DFT results

Formula & Space group & Case & Functional & Remark & Result & measured \\
\hline
ZrAuAl & F-43m & - & rev-vdW-DF2 & - & lowest zone-center optical phonon frequency (negative if imaginary) 192.8 cm⁻¹ & - \\
BaN$_{6}$ & Fddd & - & SevenNet-0 (machine-learned potential) & - & ΔE$_{f}$ -0.28 eV atom⁻¹ & BaN6 (P21/m): formation enthalpy = -22 kJ/mol \\
MgZn$_{5}$S$_{5}$Se & P3m1 & lattice fixed to that of CdZn$_{5}$S$_{5}$Se & r²SCAN & - & computed direct band gap 2.131 eV & - \\
LiYS$_{2}$ & I-42d & - & GW (G₀W₀@r2SCAN) & - & computed direct band gap 4.964 eV & - \\
BTe & Fmm2 & - & LDA & - & lowest zone-center optical phonon frequency (negative if imaginary) 83.71 cm⁻¹ & - \\
RbMgH$_{2}$F & P4/mmm & uniaxial [110] strain of +0.75% & r²SCAN & - & static dielectric constant κ 8.1 & - \\
BaSnS$_{3}$ & C2/m & - & r²SCAN & - & ΔE$_{f}$ -1.31 eV atom⁻¹ & - \\
Ti2VSi6 & C222 & - & HSE06 & doubtful: it includes the strain energy of another functional's geometry & ΔE$_{f}$ -0.55 eV atom⁻¹ & - \\
ordered Sc$_{0.5}$Al$_{0.5}$N & R3m & - & LDA & doubtful & hole conductivity effective mass (directional harmonic mean) 2.581 mₑ & - \\
Mn4Co4BiSb3 & P-43m & - & PBEsol+SOC & - & D(E) averaged from about 0.4 eV below to about 0.4 eV above E$_{F}$ 0.683 states/eV per atom; maximum local spin moment 3.180 μ_B; magnitude of the largest atomic orbital magnetic moment 0.040 μ_B & - \\
Zr$_{3}$VN$_{2}$ & Amm2 & - & HSE06 & - & computed electronic band gap 0.00 eV & - \\
Sc3GaN4 & Cmmm & - & PET-OMAD-S (machine-learned potential) & without LO-TO splitting & highest-frequency Γ mode without LO–TO splitting 673 cm⁻¹ & - \\
CsVOBr$_{3}$Cl & P1 & - & HSE06 & - & computed electronic band gap 2.09 eV & - \\
ordered VS$_{1.25}$Te$_{0.75}$ & P3m1 & - & optB88-vdW & doubtful: it includes the strain energy of another functional's geometry & ΔE$_{f}$ -0.73 eV atom⁻¹ & - \\
GaAl2As3 & I-4m2 & - & PBEsol on HSE06 bands + spin-orbit coupling & - & electron mobility (directional average, 300 K) 401.2 cm² V⁻¹ s⁻¹; μ$_{n}$ (⊥ c, T = 300 K) 392.8 cm² V⁻¹ s⁻¹; c-axis electron mobility at 300 K 418.1 cm² V⁻¹ s⁻¹; μ$_{e}$ along the stress axis at 300 K 418.1 cm² V⁻¹ s⁻¹; average electron mobility perpendicular to the stress at 300 K 392.8 cm² V⁻¹ s⁻¹; isotropically averaged hole mobility (T = 300 K) 246.4 cm² V⁻¹ s⁻¹ & - \\
Ta$_{2}$Ru$_{3}$Al & P4/mmm & - & HSE06 & - & ΔE$_{f}$ -0.75 eV atom⁻¹ & - \\
CdPb$_{2}$I$_{6}$ & C2/m & - & r2SCAN+rVV10 & without LO-TO splitting & highest-frequency Γ mode without LO–TO splitting 122 cm⁻¹ & - \\
Al$_{3}$Au$_{2}$Zn & P4/mmm & - & r²SCAN & - & c-axis resistivity–mean free path product 33.67 10⁻¹⁶ Ω m² & - \\
TiCrC$_{2}$ & R3m & - & HSE06 & - & ΔE$_{f}$ -0.19 eV atom⁻¹ & - \\
Ag$_{7}$Sn & Fm-3m & - & HSE12s & - & V/N 18.4 Å^3/atom & - \\
rhombohedral BaTiO$_{3}$ & - & uniaxial [11-20] strain of +1.5% & r²SCAN & - & lowest zone-center optical phonon frequency (negative if imaginary) 73.18 cm⁻¹; average κ$_{L}$ at 300 K 5.596 W/mK; in-plane (⊥ c) lattice thermal conductivity at 300 K 5.658 W/mK; lattice thermal conductivity in the c direction at 300 K 5.471 W/mK; κ$_{l}$,avg (300 K, no isotope scattering) 5.617 W/mK & unstrained BaTiO3 (P4mm): thermal conductivity = 4.8 W/(m K) (250 K), thermal conductivity = 5.5 W/(m K) (in the basal plane, 300 K, steady state), thermal conductivity = 2.6 W/(m K) (single crystal, along c, 295 K, frequency-domain thermoreflectance) \\
MnP-type NiGe & - & -3% (001) biaxial strain & r²SCAN & - & lowest zone-center optical phonon frequency (negative if imaginary) 105.4 cm⁻¹ & - \\
Mg$_{4}$RhAg & P4/mmm & - & r²SCAN & - & V/N 18.0 Å^3/atom & - \\
Au2Tl2I3Br5 & P1 & - & r2SCAN+rVV10 & - & hole conductivity effective mass (directional harmonic mean) 1.316 mₑ; maximum zone-centre vibrational frequency of the computational cell 238.9 cm⁻¹; energy relative to the composition-weighted average of AuTlBr$_{4}$ and AuTlI$_{4}$ in their C2/m forms -1.857 meV/atom & - \\